hybrid DFT (HSE06) predicts that RaN2 (C2/c) (-0.75% biaxial strain in the (010) plane) has a calculated band gap of 0.00 eV.

HSE06+D3(BJ) gives TiSe5 (Cmcm) (pressure: 1 GPa) a calculated band gap of 0.00 eV.

r2SCAN+rVV10 predicts that alpha-In2Te3 (remark: doubtful: the gap is so narrow that the bands may be crossed or inverted) has a calculated band gap of 0.04 eV. As measured, In2Te3 (sphalerite, high-temperature, F-43m) has a band gap of 1.0 eV (298 K, approximate).

vdW-DF3-opt1 predicts that SrPdBr6 (R-3) has a calculated band gap of 0.87 eV.

DFT (r2SCAN) predicts that VRh (P4/mmm) (at 9 GPa) has a calculated band gap of 0.00 eV.

hybrid DFT (HSE06) gives TaPt2S4Te2 (C2/m) ((001)-plane biaxial strain: +1.5%) a calculated band gap of 0.00 eV.

DFT (LDA) predicts that Zr9Pd11 (I4/m) (pressure: 4 GPa) has a calculated band gap of 0.00 eV.

hybrid DFT (HSE06) predicts that Co8BC3 (C2/m) (spins alternating (010) planes) has a calculated band gap of 0.00 eV.

M08-HX gives NaBaLaBr6 (P3) (+1% biaxial strain in the (0001) plane, other dimensions held) a calculated band gap of 7.07 eV.

HSE06+D3(BJ) gives SrSb4O6Br2 (I4/mmm) a calculated band gap of 1.09 eV.

HSE12 predicts that NbPdSi (Pnma) (+2% biaxial strain in the (001) plane) has a calculated band gap of 0.00 eV.

DFT-PBEsol gives HfAu4 (I4/mmm) a calculated band gap of 0.00 eV.

hybrid DFT (HSE06) predicts that PdNi2In (I-4m2) has a calculated band gap of 0.00 eV.

PBE0@PBE predicts that Rb2SiF6 (Fm-3m) (in the unit cell of Cs2SiF6) has a calculated band gap of 9.62 eV.

TASK predicts that C2H18HgN2O12S2 (P-1) (at 1 GPa) has a calculated band gap of 4.79 eV.

hybrid DFT (HSE06) gives Ta2Ir5RuGe4 (I4/mmm) (in the unit cell of Ta2Ir5RuSi4) a calculated band gap of 0.00 eV.

rev-vdW-DF2 predicts that gamma-InSe (R3m) (-1% uniaxial strain along [1-100]) has a calculated band gap of 0.21 eV. As measured, unstrained InSe (γ, R3m) has a band gap of 1.25 eV (single crystal, 298 K, PL peak energy, exfoliated multilayer flake about 20 nm thick, photoluminescence).

HISS gives BaRhCoSn2 (P4/nmm) a calculated band gap of 0.00 eV.

vdW-DF gives AlGa3P4 (P3m1) a calculated band gap of 1.61 eV.

TM predicts that V3WFe2 (P4/mmm) (in the unit cell of Ta3WFe2) (remark: doubtful) has a calculated band gap of 0.00 eV.

DFT (r2SCAN) gives ZrMo5 (Cmmm) a calculated band gap of 0.00 eV.

hybrid DFT (HSE06) gives chalcopyrite AgAlS2 (I-42d) (ε_biax = +2% in the (100) plane, all other strains zero) a calculated band gap of 3.02 eV. As measured, unstrained AgAlS2 (I-42d) has a band gap of 3.19 eV (single crystal, 300 K, thermoreflectance).

GW (G0W0 from r2SCAN) gives YAuOTe (Cmme) a calculated band gap of 0.63 eV.

B1WC gives InSeO3H (P-1) a calculated band gap of 3.52 eV.